Crystal, Symmetry, Case, Functional, Mean atomic volume [Å3/atom], experiment
W₂IrNi, P4/mmm, -, HSE, 13.9, -
Ca2RhCuGa, Imm2, -, r²SCAN, 20.5, -
AuInSn₂, P4mm, -, OFR2, 23.5, -
AuCuCoSn, P3m1, at a pressure of 10 GPa, r²SCAN, 15.7, -
CsRb2NbSe3Te, Cm, +3% uniaxial strain along [010], MS0, 41.3, -
NaCaLuH₆, P6̄, -1.5% (0001) biaxial strain, GGA-PBEsol, 10.3, -
Sc₃N₂, C2/m, -, rMS-RPBEl, 14.5, -
Cd2PbZnSe4, I-42m, -, HSE, 29.7, -
MgAg₂GeSe₄, I4̄2m, -, LDA, 24.8, -
Ti₃MoCN, Imm2, -, MACE-MPA-0 (machine-learned potential), 12.9, -
Sr₂CuIn₃, Cm, -, HSE, 27.9, -
ZrFe₄Au, F4̄3m, -, LDA, 12.7, -
ordered MgS₀.₂₅Se₀.₇₅, Pm3̄m, -, LDA, 19.0, -
CuBS₂, I4̄2d, +3% (110) biaxial strain, r²SCAN, 14.7, -
WSeS, P6̄m2, 2/2 SL, rVV10, 19.9, -
MoN, P6₃/mmc, -, HISS, 9.7, MoN (P63mc): volume 10.01 Å³/atom (diffraction)
Ca₂Co₂CSi, C2/m, -, HISS, 16.6, -
PdAuZn, Cm, -1.5% (001) biaxial strain, HSE, 15.2, -
ordered Zn₀.₅Cd₀.₅S, I4̄2d, -, optPBE-vdW, 23.2, -
Zr₂Mo₂CN, P2/m, -, SG4, 13.9, -
Ta3Mo2, R-3m, -, GGA-PBEsol, 16.6, -
Al₄NPAs₂, P4̄m2, -, SCAN, 18.3, -
GaAl2P2N, Imm2, -, PET-OMat-S (machine-learned potential), 17.1, -
YAl₂B₂N₅, Imm2, -, GGA-PBEsol, 9.4, -